Computed values

When chalcopyrite ZnGeAs2 is calculated with PET-OMat-S (machine-learned potential) (remark: without LO-TO splitting), the highest zone-center phonon frequency is 258 cm-1. Experiment gives it a highest zone-centre phonon of 276 cm⁻¹ (room-temperature micro-Raman).
When ordered MgSe0.5Te0.5 in R-3m is calculated with r2SCAN, the density is 4.551 g/cm³, the mean distance to the nearest neighbour is 2.825 Å, the lattice constant a is 4.037 Å, the lattice constant c is 19.79 Å and the shortest distance from Mg to another atom is 2.793 Å.
When In4Sb2S3 in P-3m1 is calculated with rVV10 (remark: without LO-TO splitting), the highest zone-center phonon frequency is 250 cm-1.
We ran PBEsol on AlPSe4 in I-4 and found that its density is 4.067 g/cm³, its mean distance to the nearest neighbour is 2.259 Å, its lattice constant a is 5.784 Å, its lattice constant c is 9.125 Å and its mean distance from the Se site to its first shell of neighbours is 2.228 Å.
When Ni3Sn in P6_3/mmc (+0.8% biaxial strain in the (10-10) plane) is calculated with PBEsol, the calculated band gap is 0.00 eV. In the lab, unstrained Ni3Sn (P63/mmc) shows a band gap of 0 eV (metallic, no gap).
When Hf5Cr in Cmmm (on the lattice of Ti5Cr) is calculated with LDA, the density of states within about 0.2 eV of the Fermi level is 1.044 states/eV per atom.
We ran LDA on Mg4SeTe3 in P-4m2 and found that its volume is 31.1 Å³/atom.
We ran HSE06 on CdSiGeO5 in C2/c and found that its calculated band gap is 3.89 eV.
We ran M06-SX on ordered Hg0.5Zn0.5Se0.75Te0.25 in Cm (+2.4% biaxial strain in the (001) plane) and found that its calculated smallest direct gap is 0.772 eV.
When Ti6IrSb in Pm-3 is calculated with rMS-RPBEl, the density of states within about 0.4 eV of the Fermi level is 1.215 states/eV per atom.
When Mg5Y in Cmmm (+2.4% shear strain between [001] and [100]) is calculated with MEAM (force field), the lowest optical phonon at the zone centre (negative if imaginary) is 110.8 cm⁻¹.
When ordered In0.5Al1.5NAs in P3m1 (at 10 GPa) is calculated with vdW-DF3-opt1, the volume is 16.1 Å³/atom.
When K2CdGeS4 in I-4 (on the lattice of K2CdGeSe4) is calculated with r2SCAN, the mean distance to the nearest neighbour is 2.601 Å and the mean distance from the S site to its 2 nearest neighbours is 2.437 Å.
We ran HSE06 on RbBa2TaO5 in Immm (+1.6% biaxial strain in the (010) plane, other dimensions held) and found that its calculated smallest direct gap is 4.674 eV.
We ran HSE12 on Sr2HgMoO6 in I4/m and found that its calculated band gap is 3.28 eV.
When In2Al2N3As in Pmm2 is calculated with HSE06, the volume is 15.3 Å³/atom.